formula  symmetry  functional  average volume per atom [Å³ per atom]  observed
Cu4InGa11As8S8  P-4m2  r2SCAN meta-GGA  21.0  -
cubic AgCd3O4  Pm-3m  r2SCAN meta-GGA  12.8  -
PbSc2Se4  Pnma  r2SCAN+rVV10  24.4  -
AgCuZnSnTe4  I-4  r2SCAN+rVV10  29.9  -
β-TlB3O5  -  r2SCAN meta-GGA  12.3  volume 12.18 Å³/atom (diffraction)
(NS2)(AsF6)  C2/m  r2SCAN+rVV10  15.1  -
orthorhombic Cu3SeI2  Imm2  r2SCAN meta-GGA  24.8  -
trigonal La8Ti7SnRuSb7O48  P312  r2SCAN meta-GGA  13.7  -